DFT results

At the PBE+U level, NiVO4 (Cmcm) shows a largest atom-resolved magnetic moment of 1.51 μB, a saturation magnetization of 0.16 T, an absolute spin polarisation at the Fermi level of 100 % and a min(E_non-FM) − E_FM of 21 meV per magnetic atom.

At the DFT (PBE) level, KBa2CuO3 (P4/mmm) shows an O-p weight at the VB edge of 50 % and a VB-edge orbital contribution from Cu(d) of 46 %.

According to HSEsol, NaYSiS₄ (Ama2) has a cell volume per atom of 21.0 Å³/atom.

In the lab, RbAu3Se2 (P-3m1) shows a volume of 28.17 Å³/atom (diffraction). At the r²SCAN+rVV10 level, RbAu₃Se₂ (P-3m1) shows a cell volume per atom of 27.9 Å³/atom.

In the lab, Sm (R-3m) shows a volume of 33.12 Å³/atom (diffraction). At the optB86b-vdW level, alpha-Sm (R-3m) shows a cell volume per atom of 32.4 Å³/atom.

According to r²SCAN+U, Ra₂VSi₂O₇Cl (P4bm) has a cell volume per atom of 15.8 Å³/atom.

According to r²SCAN+rVV10, RbRu₃O₅N (P2₁/m) has a D_calc of 5.40 g/cm3, an E_hull (compound itself excluded from the hull) of 77 meV atom⁻¹ and an atomisation energy per atom of 5.03 eV atom⁻¹.

At the r²SCAN+rVV10 level, GdNiRhSi₂ (I-4m2) shows a ΔH_f of -0.97 eV atom⁻¹.

According to LDA against the same mixture, Cs₂SrF₄ (I4/mmm) (compare: mixture) has a LDA decomposition energy (compound minus competing-phase mixture) of 39 meV atom⁻¹.

According to r²SCAN+U, Rb2FeO3 (Cmcm) has a computed minimum direct energy gap of 0.63 eV.

According to DFT (r2SCAN), CaCuAs (P6₃/mmc) has a D_calc of 4.99 g/cm3, an E_hull (compound itself excluded from the hull) of -87 meV atom⁻¹ and an atomisation energy per atom of 3.90 eV atom⁻¹.

According to DFT (PBE), CsSrBr3 (Pnma) has a cell volume per atom of 42.3 Å³/atom.

According to DFT (r2SCAN), EuRhGa₂ (Cmcm) has a D_calc of 8.27 g/cm3, an E_hull (compound itself excluded from the hull) of 36 meV atom⁻¹, an atomisation energy per atom of 4.03 eV atom⁻¹ and a total density of states (TDOS) at E_F of 0.75 per eV per atom.

According to DFT (r2SCAN), MgAl₂C₂ (P6₃/mmc) has a ΔH_f of 0.15 eV atom⁻¹.

According to r²SCAN+U, CrVMo₂O₆ (R3) has a ΔH_f of -2.18 eV atom⁻¹.

According to r²SCAN+U, CdFe₂CrO₆ (P1) has a ΔH_f of -1.69 eV atom⁻¹.

According to hybrid DFT (HSE06), NiFeS₄ (P2₁/c) has a computed minimum direct energy gap of 2.61 eV and a D_calc of 4.63 g/cm3.

At the DFT (r2SCAN) level, GdZnIn (P6₃mc) shows a largest atom-resolved magnetic moment of 7.18 μB, a saturation magnetization of 0.00 T, an absolute spin polarisation at the Fermi level of 0.0 % and a min(E_non-FM) − E_FM of -21 meV per magnetic atom.

According to DFT (r2SCAN), CsCu₂Se₃ (Cmcm) has a ΔH_f of -0.44 eV atom⁻¹.

At the an optimally tuned hybrid (PBE-based, with a spin-orbit correction) level, LuBiSe3 (C2/m) shows an excess of the minimum direct energy gap over E_g as predicted by the optimally tuned hybrid of 0.14 eV.

At the DFT (r2SCAN) level, KFe4GeO8 (P3) shows a cell volume per atom of 12.3 Å³/atom.

According to HSEsol, LiCd2AlS4 (I-42m) has an E_hull (compound itself excluded from the hull) of 3 meV atom⁻¹.

At the DFT (r2SCAN) level, LaPdAl₂ (Cmcm) shows a D_calc of 5.78 g/cm3, an E_hull (compound itself excluded from the hull) of 3 meV atom⁻¹, an atomisation energy per atom of 4.58 eV atom⁻¹ and a total density of states (TDOS) at E_F of 0.47 per eV per atom.

At the DFT (PBE) level, ScSCl (Pmmn) shows a ΔH_f of -2.05 eV atom⁻¹.